DFT results

At the r2SCAN meta-GGA level, Fe2Si (space group P-3m1) shows an average linear coefficient of thermal expansion (CTE) at 100 K of 4.4 ppm/°C, an average linear coefficient of thermal expansion (CTE) at 200 K of 9.2 ppm/°C, an average linear coefficient of thermal expansion (CTE) at 300 K of 10.9 ppm/°C, an average linear coefficient of thermal expansion (CTE) at 400 K of 11.7 ppm/°C, an average linear coefficient of thermal expansion (CTE) at 500 K of 12.2 ppm/°C and an average linear coefficient of thermal expansion (CTE) at 700 K of 12.7 ppm/°C.

According to r2SCAN meta-GGA, InAl3As4 (space group P-43m) has an average linear coefficient of thermal expansion (CTE) at 100 K of 1.3 ppm/°C, an average linear coefficient of thermal expansion (CTE) at 200 K of 3.9 ppm/°C, an average linear coefficient of thermal expansion (CTE) at 300 K of 4.9 ppm/°C, an average linear coefficient of thermal expansion (CTE) at 400 K of 5.3 ppm/°C, an average linear coefficient of thermal expansion (CTE) at 500 K of 5.5 ppm/°C and an average linear coefficient of thermal expansion (CTE) at 700 K of 5.7 ppm/°C.

According to r²SCAN+rVV10, graphite (C) (space group P63/mmc) has an average linear coefficient of thermal expansion (CTE) at 100 K of 4.5 ppm/°C, an average linear coefficient of thermal expansion (CTE) at 200 K of 6.4 ppm/°C, an average linear coefficient of thermal expansion (CTE) at 300 K of 7.2 ppm/°C, an average linear coefficient of thermal expansion (CTE) at 400 K of 7.8 ppm/°C, an average linear coefficient of thermal expansion (CTE) at 500 K of 8.2 ppm/°C and an average linear coefficient of thermal expansion (CTE) at 700 K of 8.8 ppm/°C. As measured, it has a linear thermal expansion coefficient of 7.86 10⁻⁶/K (graphite, 313 K).

According to r2SCAN meta-GGA, Ga4As3N (space group P-43m) has an average linear coefficient of thermal expansion (CTE) at 1000 K of 8.4 ppm/°C and an average linear coefficient of thermal expansion (CTE) at 1300 K of 8.5 ppm/°C.

According to r2SCAN meta-GGA, zinc-blende BeSe has an average linear coefficient of thermal expansion (CTE) at 100 K of 2.1 ppm/°C, an average linear coefficient of thermal expansion (CTE) at 200 K of 5.6 ppm/°C, an average linear coefficient of thermal expansion (CTE) at 300 K of 7.7 ppm/°C, an average linear coefficient of thermal expansion (CTE) at 400 K of 8.8 ppm/°C, an average linear coefficient of thermal expansion (CTE) at 500 K of 9.4 ppm/°C and an average linear coefficient of thermal expansion (CTE) at 700 K of 9.9 ppm/°C.

According to r2SCAN meta-GGA, orthorhombic perovskite LaInO3 has an average linear coefficient of thermal expansion (CTE) at 1000 K of 9.2 ppm/°C and an average linear coefficient of thermal expansion (CTE) at 1300 K of 9.3 ppm/°C.

According to r2SCAN meta-GGA, Ca5Ga2N4 (space group Cmce) has an average linear coefficient of thermal expansion (CTE) at 1000 K of 12.5 ppm/°C and an average linear coefficient of thermal expansion (CTE) at 1300 K of 12.6 ppm/°C.

At the r2SCAN meta-GGA level, anatase TiO2 (space group I41/amd) shows an average linear coefficient of thermal expansion (CTE) at 1000 K of 8.1 ppm/°C and an average linear coefficient of thermal expansion (CTE) at 1300 K of 8.2 ppm/°C.

According to r2SCAN meta-GGA, L12 FePt3 (space group Pm-3m) has an average linear coefficient of thermal expansion (CTE) at 100 K of 7.4 ppm/°C, an average linear coefficient of thermal expansion (CTE) at 200 K of 9.4 ppm/°C, an average linear coefficient of thermal expansion (CTE) at 300 K of 9.9 ppm/°C, an average linear coefficient of thermal expansion (CTE) at 400 K of 10.1 ppm/°C, an average linear coefficient of thermal expansion (CTE) at 500 K of 10.2 ppm/°C and an average linear coefficient of thermal expansion (CTE) at 700 K of 10.3 ppm/°C.

At the r²SCAN+rVV10 level, Cd4TeSe3 (space group P-43m) shows an average linear coefficient of thermal expansion (CTE) at 1000 K of 4.1 ppm/°C and an average linear coefficient of thermal expansion (CTE) at 1300 K of 4.1 ppm/°C.

At the r2SCAN meta-GGA level, Sc4GeTe3 (space group Cmmm) shows an average linear coefficient of thermal expansion (CTE) at 100 K of 8.6 ppm/°C, an average linear coefficient of thermal expansion (CTE) at 200 K of 11.8 ppm/°C, an average linear coefficient of thermal expansion (CTE) at 300 K of 12.6 ppm/°C, an average linear coefficient of thermal expansion (CTE) at 400 K of 13.0 ppm/°C, an average linear coefficient of thermal expansion (CTE) at 500 K of 13.2 ppm/°C and an average linear coefficient of thermal expansion (CTE) at 700 K of 13.4 ppm/°C.

At the r2SCAN meta-GGA level, ilmenite-type MgGeO3 (space group R-3) shows an average linear coefficient of thermal expansion (CTE) at 100 K of 2.0 ppm/°C, an average linear coefficient of thermal expansion (CTE) at 200 K of 5.4 ppm/°C, an average linear coefficient of thermal expansion (CTE) at 300 K of 7.4 ppm/°C, an average linear coefficient of thermal expansion (CTE) at 400 K of 8.5 ppm/°C, an average linear coefficient of thermal expansion (CTE) at 500 K of 9.1 ppm/°C and an average linear coefficient of thermal expansion (CTE) at 700 K of 9.6 ppm/°C. Experimentally, it has a linear thermal expansion coefficient of 7.77 10⁻⁶/K (333 K, X-ray powder diffraction).

At the r2SCAN meta-GGA level, CaN2 (space group I4/mmm) shows an average linear coefficient of thermal expansion (CTE) at 100 K of 9.3 ppm/°C, an average linear coefficient of thermal expansion (CTE) at 200 K of 17.2 ppm/°C, an average linear coefficient of thermal expansion (CTE) at 300 K of 19.6 ppm/°C, an average linear coefficient of thermal expansion (CTE) at 400 K of 21.0 ppm/°C, an average linear coefficient of thermal expansion (CTE) at 500 K of 21.0 ppm/°C and an average linear coefficient of thermal expansion (CTE) at 700 K of 21.0 ppm/°C.

According to r2SCAN meta-GGA, TiSn3O8 (space group Immm) has an average linear coefficient of thermal expansion (CTE) at 100 K of 1.1 ppm/°C, an average linear coefficient of thermal expansion (CTE) at 200 K of 3.1 ppm/°C, an average linear coefficient of thermal expansion (CTE) at 300 K of 4.4 ppm/°C, an average linear coefficient of thermal expansion (CTE) at 400 K of 5.1 ppm/°C, an average linear coefficient of thermal expansion (CTE) at 500 K of 5.6 ppm/°C and an average linear coefficient of thermal expansion (CTE) at 700 K of 6.0 ppm/°C.

According to r2SCAN meta-GGA, fluorite-type CoSi2 (space group Fm-3m) has an average linear coefficient of thermal expansion (CTE) at 100 K of 2.8 ppm/°C, an average linear coefficient of thermal expansion (CTE) at 200 K of 6.7 ppm/°C, an average linear coefficient of thermal expansion (CTE) at 300 K of 8.2 ppm/°C, an average linear coefficient of thermal expansion (CTE) at 400 K of 8.9 ppm/°C, an average linear coefficient of thermal expansion (CTE) at 500 K of 9.2 ppm/°C and an average linear coefficient of thermal expansion (CTE) at 700 K of 9.6 ppm/°C. When it is measured, the linear thermal expansion coefficient is 10.14 10⁻⁶/K.

According to r2SCAN meta-GGA, Mg3Ti2Al18 (space group Fd-3m) has an average linear coefficient of thermal expansion (CTE) at 1000 K of 16.4 ppm/°C.

According to r²SCAN+rVV10, h-BN (space group P63/mmc) has an average linear coefficient of thermal expansion (CTE) at 100 K of 6.5 ppm/°C, an average linear coefficient of thermal expansion (CTE) at 200 K of 8.7 ppm/°C, an average linear coefficient of thermal expansion (CTE) at 300 K of 9.3 ppm/°C, an average linear coefficient of thermal expansion (CTE) at 400 K of 9.7 ppm/°C and an average linear coefficient of thermal expansion (CTE) at 500 K of 10.0 ppm/°C. Experiment gives it a linear thermal expansion coefficient of 0.77 10⁻⁶/K (hexagonal, ceramic, 297 to 1253 K, hot-pressed, 97% BN, perpendicular to molding pressure).

According to r2SCAN meta-GGA, full-Heusler Ni2MnAl has an average linear coefficient of thermal expansion (CTE) at 1000 K of 11.1 ppm/°C and an average linear coefficient of thermal expansion (CTE) at 1300 K of 11.2 ppm/°C.

According to r2SCAN meta-GGA, Fe2VSn (space group Fm-3m) has an average linear coefficient of thermal expansion (CTE) at 1000 K of 13.9 ppm/°C and an average linear coefficient of thermal expansion (CTE) at 1300 K of 14.2 ppm/°C.

At the r2SCAN meta-GGA level, Hf3GeO8 (space group P-43m) shows an average linear coefficient of thermal expansion (CTE) at 1000 K of 7.8 ppm/°C and an average linear coefficient of thermal expansion (CTE) at 1300 K of 7.9 ppm/°C.

At the r2SCAN meta-GGA level, alpha-ZnP2O6 (space group C2/c) shows an average linear coefficient of thermal expansion (CTE) at 1000 K of 9.2 ppm/°C.

At the r2SCAN meta-GGA level, Hf3Ni2Si3 (space group Cmcm) shows an average linear coefficient of thermal expansion (CTE) at 1000 K of 9.0 ppm/°C and an average linear coefficient of thermal expansion (CTE) at 1300 K of 9.0 ppm/°C.

At the r²SCAN+U level, Ni2Mo3O8 (space group P63mc) shows an average linear coefficient of thermal expansion (CTE) at 1000 K of 6.8 ppm/°C and an average linear coefficient of thermal expansion (CTE) at 1300 K of 6.9 ppm/°C.

At the r²SCAN+U level, LuWO4 (space group P2/c) shows an average linear coefficient of thermal expansion (CTE) at 1000 K of 8.5 ppm/°C and an average linear coefficient of thermal expansion (CTE) at 1300 K of 8.6 ppm/°C.